hexagonal Co6 Ge1 Ni1 (#187), +1.5% (0001) biaxial strain by LDA (VWN) -> magnetic moment 1.12 μB per atom
hexagonal Bi1 Eu1 Li1 (#194) by LDA (VWN) -> magnetic moment 2.33 μB per atom
Ni10HgAu (C2/m), +6.75% shear strain between [010] and [100] by optB88-vdW -> magnetic moment 0.39 μB per atom
cubic As1 Co3 (#223) by PBEsol+SOC -> magnetic moment 1.01 μB per atom
orthorhombic Co1 N3 Sr3 (#63) by N12 -> magnetic moment 0.00 μB per atom
Mn2Fe3AlS8 (R-3m) by DFT-r2SCAN -> magnetic moment 0.36 μB per atom
rhombohedral Mn1 O1 (#166), (0001) plane strained biaxially by -3.6%, remaining dimensions unchanged by DFT-PBEsol -> magnetic moment 0.00 μB per atom
rhombohedral Cu4 Mg1 Ti3 (#166) by PBEsol+SOC -> magnetic moment 0.24 μB per atom
orthorhombic B1 Mn1 (#63), +3% (001) biaxial strain by HISS -> magnetic moment 1.43 μB per atom; vs experimental value: unstrained B1 Mn1 (Cmcm): saturation moment per atom 0.77 μB (10 K, vibrating-sample magnetometry)
tetragonal Ag1 Cd2 Ce1 (#131) by DFT-PBEsol -> magnetic moment 0.28 μB per atom
NiMoF6 (R-3) by PBEsol+SOC -> magnetic moment 0.00 μB per atom
tetragonal Ag1 Co5 Cu1 (#107) by DFT-PBEsol -> magnetic moment 1.16 μB per atom
NpSi2 (C2/c) by rMS-RPBEl -> magnetic moment 0.00 μB per atom
Fe2Co3Sn (P-3m1) by DFT-r2SCAN -> magnetic moment 1.81 μB per atom
tetragonal Co2 Cr1 Mo1 Ti4 (#123) by AM05 -> magnetic moment 0.06 μB per atom
tetragonal Ag1 Ni2 S4 V1 (#111) by v2-sregTM -> magnetic moment 0.24 μB per atom